Computed values

Zr₃NbIn₂C₂ (#156) by HSE06 hybrid DFT → D(E) averaged from about 0.2 eV below to about 0.2 eV above EF 0.283 states/eV per atom
YCoMn (Pmma) by RPA@r2SCAN (remark: doubtful: it includes the strain energy of another functional's geometry) → enthalpy of formation 0.1 eV per atom
WC-type MoC by DFT (PBEsol) → bulk elastic modulus 373 GPa
CsCuF₃ (#127) by PBEsol+U → maximum local spin moment 0.775 μB
Sc₂CoIn₈ (#123) by r2SCAN meta-GGA → elastic tensor component C33 123.4 GPa, elastic tensor component C44 26.39 GPa, ν (Hill average) 0.309, longitudinal sound speed in the polycrystalline material 3.941 km s⁻¹, polycrystalline transverse sound velocity 2.072 km s⁻¹, ΘD (elastic) 247.9 K
MgAg5Al4 (P4/mmm) by HSE12s → D(E) averaged from about 0.2 eV below to about 0.2 eV above EF 0.202 states/eV per atom
In₂MnZnF₆ (#225), uniaxially strained by -3% along [110] by PBEsol+U → mean atomic volume 14 Å³/atom
Ta₃Ni (#65), under 8 GPa pressure by r2SCAN meta-GGA → length of lattice vector a 3.481 angstrom, b-axis lattice constant 4.270 angstrom, unit cell dimension c 8.364 angstrom, mass per unit volume 16.07 g/cc, average nearest-neighbor distance ⟨dNN⟩ 2.602 angstrom, mean distance d_avg of the 14 nearest atoms from the Ni site 2.823 angstrom
InAlB2N4 (I-42m) by v2-sregTM → me* 0.34 m₀
TaNO (#12), -1.6% equibiaxial strain in (100) by DFT (PBEsol) → harmonic average of the effective mass of holes over crystal directions 1.039 m₀, E_strain 7.817 meV atom⁻¹, average of the two in-plane principal stresses (tension taken as positive) -5.632 GPa
antifluorite Mg₂C, -1.5% equibiaxial strain in (001) by PET-MAD-S 1.6 (machine-learned potential) → E_strain 5.333 meV atom⁻¹, average of the two in-plane principal stresses (tension taken as positive) -4.353 GPa
CsKGe2P2 (P3m1) by PET-OMat-S (machine-learned potential) → elastic tensor component C44 20.15 GPa, ν (Hill average) 0.233, longitudinal sound speed in the polycrystalline material 3.973 km s⁻¹, polycrystalline transverse sound velocity 2.345 km s⁻¹, ΘD (elastic) 255.2 K
HP1-SiS₂, uniaxial [001] strain of -3.6%, laterally clamped by MACE-MPA-0+D3(BJ) (machine-learned potential) → E_strain 7.508 meV atom⁻¹, applied uniaxial stress (σ > 0 for tension) -2.982 GPa
Si7Ge2Sn5 (R3m), -1.6% biaxial strain in the (10-10) plane by HSE06 hybrid DFT → calculated minimum direct energy gap 0.230 eV
C28H22O2S4 (P21/c) by HSE06+D3(BJ) → calculated electronic band gap 1.7 eV
Fe10MnCo (P-1) by PET-OMat-S (machine-learned potential) → enthalpy of formation 0.0 eV per atom
Li₃SbO₄ (#12) by r2SCAN meta-GGA → mean atomic volume 9 Å³/atom [measured: Li3SbO4 (P2/c): volume 9.49 Å³/atom (293 K, diffraction)]
Cd₅ZnS₂Te₄ (#8), -1.5% equibiaxial strain in (001) by DFT-LDA → calculated minimum direct energy gap 0.292 eV
RbFeO₆I (#149), under 5 GPa pressure by M08-SO → onset of the high-absorption region (α ≥ 10/μm) 6.299 eV, reflectivity at 589 nm 7.528 %, RI at 589 nm 1.756, imaginary refractive index (589 nm) 0.000, RI at 193 nm 2.126, imaginary refractive index (193 nm) 0.334
MoSn₂S₂Se₄ (#156), under 1.5 GPa pressure by r2SCAN+rVV10 → mean atomic volume 22 Å³/atom
ZnIn₂S₂TeSe (#1) by PBEsol+D3(BJ) → harmonic average of the effective mass of holes over crystal directions 0.270 m₀
MnFe₅Ni₆ (#65) by DFT (PBEsol) → mean atomic volume 11 Å³/atom
BeSiP2 (Amm2) by HSE06 hybrid DFT → enthalpy of formation -0.4 eV per atom
LiGeBiSe₃ (#6) by HSE06 hybrid DFT → calculated electronic band gap 0.5 eV